compound & symmetry & system & functional & remark & result & observed \\
\hline
tungsten trisulfide & P4/ncc, #130 & free-standing 2D crystal, 2 layers thick & rev-vdW-DF2 & - & cleavage energy 0.3 J/m² & - \\
rocksalt lithium chloride & Fm-3m, #225 & - & r2SCAN+D3(BJ)-ATM & - & highest zone-centre vibration of the computed cell 245.1 cm⁻¹ & - \\
ZrSnSe4 & C2/m & sheet, 2 layers & r2SCAN+rVV10 & - & work function 6.1 eV & - \\
(11-20)-oriented 2H-ScCuO2 surface & - & film 8.0 angstroms in thickness & optB86b-vdW & - & calculated band gap 2.1 eV & bulk ScCuO2 (phase not stated): optical gap = 3.3 eV \\
SiO2 & - & (001) film, about 8 Å thick & HSE06 & - & electron affinity 3.9 eV & - \\
Mn2SSe & P3m1 & (11-20) surface, 4.0 Å film & PET-OMat-S (machine-learned potential) & not the ground state & surface energy 0.3 J/m² & - \\
Ge1 O12 Si4 Sn1 & C2, #5 & - & MACE-MPA-0 (machine-learned potential) & - & transverse speed of sound in a polycrystal 4.111 km/s; elastic Debye temperature 593.3 K & - \\
strontium zirconium tin oxide Sr2ZrSnO6 & I4/m, #87 & - & SCAN & doubtful & hole mass (harmonic mean over directions) 2.267 m_e & - \\
strontium palladium arsenide SrPd2As2 & I4/mmm, #139 & (100) surface plane, film 8.7 angstroms in thickness & LDA & doubtful & density of states within about 0.2 eV of the Fermi level 0.398 states/eV per atom & - \\
Sb4SSe2Te3 & - & neutral Se vacancy (3-fold site) in a sheet, 20-atom cell & HSE06@PBE & doubtful & electron affinity 3.9 eV & - \\
(11-20)-oriented ordered HgS0.5Se0.5 surface & P3m1, #156 & film 6.4 angstroms in thickness & PBE & doubtful: it includes the strain energy of another functional's geometry & surface energy 0.1 J/m² & - \\
Mg2ZnSi3N6 & Cm & - & MACE-MPA-0 (machine-learned potential) & - & energy of formation -0.8 eV per atom & - \\
TaMo & Cmmm & (100) surface, 9.7 Å film & PBE & - & mean distance to the nearest neighbour 2.695 Å; distance between the film's outermost nuclei 7.934 Å; shortest distance between two atoms 2.636 Å & - \\
anatase HfO2 & I41/amd & (110) surface, 4.2 Å film & LDA & - & calculated smallest direct gap 2.738 eV & bulk HfO2 (monoclinic, P21/c): smallest direct gap = 5.61 eV (powder, 300 K, diffuse reflectance) \\
(100)-oriented As2 Ga3 P1 surface & Imm2, #44 & film 7.9 angstroms in thickness & HSE06@PBE & - & ionization potential 5.5 eV & - \\
Hf3Si3N8 & R3 & neutral Cu interstitial, 28-atom cell & mBJ & - & calculated widest gap near the Fermi level 3.195 eV; calculated gap between filled and empty levels 0.000 eV & - \\
tetragonal bismuth oxyiodide & P4/nmm, #129 & - & rev-vdW-DF2 & - & lattice constant a 4.015 Å; lattice constant c 9.203 Å & a = 3.99, c = 9.21 Å (powder, 295 K, X-ray diffraction) \\
tin hafnium oxide SnHfO3 & R-3, #148 & - & LDA & - & mean electron mass 0.97 electron masses & - \\
monoclinic ZrO2 & P21/c & (010) surface, 7.8 Å film & rigid-ion Morse (force field) & doubtful: the cell's symmetry or starting geometry may have kept it from a lower structure & surface energy 3.8 J/m² & ZrO2 (monoclinic, P21/c): mean surface energy = 1.9 J/m² (surface enthalpy, derived from experimental data) \\
MoSeTe & C2/m & - & rev-vdW-DF2 & - & lattice constant a 27.96 Å; lattice constant b 3.426 Å; lattice constant c 5.922 Å; density 7.210 g/cm³; mean distance to the nearest neighbour 2.602 Å; β of the conventional cell 100.8 ° & - \\
ordered AlSb0.75As0.25 & P-43m, #215 & - & r2SCAN & - & calculated band gap 1.1 eV & - \\
AuNiPdSn & P3m1 & (11-20) surface, 4.0 Å film & PBE & - & density of states within about 0.2 eV of the Fermi level 0.676 states/eV per atom & - \\
ilmenite-type zinc metagermanate & R-3, #148 & point defect In(Ge), 1 of 8 replaced & PW91 & - & calculated widest gap near the Fermi level 2.150 eV; calculated gap between filled and empty levels 0.000 eV & - \\
4H-silicon carbide & - & point defect P(C) (site 2 of 2), 1 of 16 replaced & PBE & doubtful: it includes the strain energy of another functional's geometry & substitution energy 2.8 eV & - \\
indium aluminum oxide InAlO3 & R3c, #161 & point defect V(O)×, 40 atoms per supercell, pure elements as reference & PBE & - & defect formation energy 4.6 eV & - \\
Cd3Hg5Zn2Te10 & P1 & - & PET-OMAD-S (machine-learned potential) & - & volume 33 Å³ per atom & - \\
indium aluminum gallium sulfide In2AlGaS6 & R3, #146 & - & PBE & - & bulk modulus 79 GPa & - \\
lead germanide PbGe7 & P3m1, #156 & - & PBEsol & - & density of states within about 0.4 eV of the Fermi level 0.143 states/eV per atom & - \\
intermetallic Pt4Pd & C2/m, #12 & - & PET-MAD-S 1.6 (machine-learned potential) & - & energy of formation 0.0 eV per atom & - \\
hafnium silicate & F-43m, #216 & point defect Ag(Si), 1 of 4 replaced & PBEsol & doubtful & change in volume per atom -2.743 % & - \\
sodium manganese phosphide NaMnP & P4/nmm, #129 & point defect Li(i)×, 24 atoms per supercell, pure elements as reference & PBEsol & - & defect formation energy 1.1 eV & - \\
magnesium ruthenium carbide Mg3RuC4 & Immm, #71 & - & PBEsol & - & density of states within about 0.2 eV of the Fermi level 0.381 states/eV per atom & - \\